rVV10 predicts that NaTl-type LiAl has a heat of formation of -0.18 eV per atom. Experimentally, LiAl (Fd-3m) has a formation enthalpy of -48.6 kJ/mol (experimental value quoted from Barin's thermochemical tables). revTPSS gives akimotoite (MgSiO3) in #148 a heat of formation of -2.81 eV per atom. As measured, MgSiO3 (R-3) has a formation enthalpy of -1509 kJ/mol (akimotoite, 298 K). PBE0 gives α-ZrW2O8 a heat of formation of -2.52 eV per atom. SCAN gives antifluorite Na2Se in Fm-3m a heat of formation of -1.25 eV per atom. As measured, it has a formation enthalpy of -343 kJ/mol (cubic, 298 K). BEEF-vdW predicts that B27 TiSi has a heat of formation of -0.75 eV per atom. In the lab, it shows a formation enthalpy of -39.2 kcal/mol, or -0.85 eV/atom (orthorhombic). rVV10 predicts that KInSe2 in #15 (remark: it relaxed far from the starting structure) has a heat of formation of -0.89 eV per atom. PBE0 predicts that ceria (CeO2) in Fm-3m has a heat of formation of -3.50 eV per atom. When it is measured, the formation enthalpy is -1083 kJ/mol (298.15 K). PBE0 predicts that B2 ScAg in #221 has a heat of formation of -0.25 eV per atom. Experimentally, ScAg (Pm-3m) has a formation enthalpy of -52.5 kJ/mol. AM05 predicts that TlAgSe2 in #162 has a heat of formation of 0.09 eV per atom. r2SCAN gives MnPS3 in #12 a heat of formation of -0.67 eV per atom. SCAN gives TbB4 in P4/mbm a heat of formation of -0.64 eV per atom. PBE predicts that TiCoSn in F-43m has a heat of formation of -0.32 eV per atom.